r²SCAN gives anti-NiAs-type NbN (pressure: 5 GPa) a bulk modulus of 356 GPa. Experiment gives NbN (hexagonal epsilon-NbN, P63/mmc) at ambient pressure a bulk modulus of 360 GPa (powder, synchrotron XRD in diamond-anvil cell). LDA predicts that Ca2CdTe3 (#164) has a bulk modulus of 50 GPa. PET-OMAD-S (machine-learned potential) gives K2HfCl4Br2 (#87) a bulk modulus of 11 GPa. MACE-MPA-0 (machine-learned potential) gives Cs2K3ClI4 (Immm) a bulk modulus of 10 GPa. HSE06 predicts that Ba2LaTaSe6 (R-3) has a bulk modulus of 50 GPa. PBEsol predicts that RhPt2Al4 (#166) has a bulk modulus of 175 GPa. HSE06 gives ordered Ba1.5Sr1.5Zn (#71) a bulk modulus of 14 GPa. MACE-MPA-0 (machine-learned potential) gives Ni2Sn (P4/nmm) a bulk modulus of 130 GPa. PBEsol predicts that Sr4AgAu3P2Sb2 (#44) has a bulk modulus of 60 GPa. rev-vdW-DF2 gives SnInBiSe (P3m1) a bulk modulus of 29 GPa. EAM (force field) gives CoPtCu (#129) a bulk modulus of 174 GPa. SevenNet-l3i5 (machine-learned potential) predicts that Hf2Zr3Rh (R-3m) has a bulk modulus of 115 GPa. LDA gives ordered Cd0.5Hg0.25Zn0.25Te (#25) a bulk modulus of 48 GPa. vdW-DF-C09 predicts that CdSiS3 (#148) has a bulk modulus of 85 GPa. PBEsol predicts that NbSiC (#129) has a bulk modulus of 202 GPa. PBEsol gives Mg3Rh2PtIn3 (#189) a bulk modulus of 107 GPa. rVV10 gives In2Si2TeS5 (Cm) a bulk modulus of 33 GPa. PBE0-1/3 predicts that ordered InSi0.5Ge0.5O3 (#157) has a bulk modulus of 129 GPa. PET-MAD-S 1.6 (machine-learned potential) predicts that InGa2B2Sb5 (#160) has a bulk modulus of 58 GPa. PBEsol predicts that Ba2Li (I4/mcm) has a bulk modulus of 10 GPa. SevenNet-0 (machine-learned potential) gives InGeBi (#8) (remark: doubtful: it relaxed to a cell whose proportions differ from the given one's by over 8%) a bulk modulus of 39 GPa. PBEsol gives ordered Zn0.5Hg0.5Se0.75Te0.25 (#156) a bulk modulus of 53 GPa. MACE-MPA-0 (machine-learned potential) gives ordered Ba0.25Sr0.75HfO3 (#123) a bulk modulus of 163 GPa. PET-OMat-S (machine-learned potential) gives SrGa3Al4 (P4/mmm) a bulk modulus of 56 GPa.